We ran SCAN on Ga-site Ge in β-gallium nitride (substituted fraction x = 1/16) (remark: doubtful: it includes the strain energy of another functional's geometry) and found that its substitution energy is 2.32 eV.

We ran DFT (PBEsol) on the (0001) face of silver (R-3m) (14.2 Å thick) and found that its density of states within about 0.2 eV of the Fermi level is 0.290 states/eV per atom.

When the (11-20) face of NbAlN2 (R-3m) (8.7 Å thick) is calculated with DFT (r2SCAN), the surface energy is 2.73 J/m².

We ran DFT (PBEsol) on O-site N (next to 1 Si) in sillimanite (Al2SiO5) (substituted fraction x = 1/20) and found that its net spin moment of the cell is 1 μB and its largest spin moment on one atom is 0.516 μB.

When BiAgCs2I5Br (I4mm) is calculated with DFT (PBEsol), the volume is 41.3 Å³ per atom.

When a 2D sheet of GeSb2Se4 (with +2.4% equibiaxial strain applied in the sheet plane) is calculated with rev-vdW-DF2, the lattice constant a is 4.083 Å and the height between the outermost atoms is 10.27 Å.

We ran PBE+D3(BJ) on SnSTe (P3m1) and found that its density of states within about 0.2 eV of the Fermi level is 0.319 states/eV per atom.

We ran DFT (PBEsol) on PdTiGe (P31m) and found that its lattice constant a is 6.553 Å and its lattice constant c is 3.688 Å.

We ran r2SCAN+D3(BJ) on ordered HfS0.5Se1.5 (Pm) and found that its calculated widest gap near the Fermi level is 0.839 eV and its calculated gap between filled and empty levels is 0.839 eV. In the lab, HfS0.5Se1.5 (alloy, P-3m1) shows a band gap of 1.35 eV (300 K, optical absorption edge).

When a neutral P vacancy (next to 1 Ga and 3 In) in In2Ga3P3As2 (Cm) (30-atom cell, from the pure elements) is calculated with DFT (PBE), the formation energy is 2.37 eV.

We ran MACE-MPA-0 (machine-learned potential) on neutral Bi on the Sb site in La2SbBi (R-3m) (vs. pure elements, 28 atoms/cell) and found that its formation energy is 0.43 eV.

When La2Al3Ru (R-3m) is calculated with DFT (PBE), the density of states within about 0.4 eV of the Fermi level is 0.686 states/eV per atom and the energy of mixing from LaRu2 and LaAl2 in the Fd-3m structure is -65.92 meV/atom.

When the (110) face of ordered Ta0.5Nb0.5C (P4/mmm) (6.7 Å thick) is calculated with DFT (PBEsol), the surface energy is 1.77 J/m².

We ran DFT (r2SCAN) on Ge-site Ga in ordered Ge0.75Si0.25O2 (R-3) (substituted fraction x = 1/6) and found that its substitution energy is 0.67 eV.

When a (010)-cut slab of NiCoFe (thickness t ≈ 9 Å (ordered-cell indices), Mn substitution at the outermost Fe sites) is calculated with DFT (PBEsol), the density of states within about 0.2 eV of the Fermi level is 1.200 states/eV per atom, the spin polarisation near the Fermi level is -52.31 % and the largest spin moment on one atom is 3.182 μB.

We ran DFT-LDA on a neutral H vacancy defect in Cu4NH (P-42m) (+1.2% biaxial strain in the (001) plane, 24-atom supercell) (remark: doubtful) and found that its net spin moment of the cell is 0.001 μB and its largest spin moment on one atom is 0.000 μB.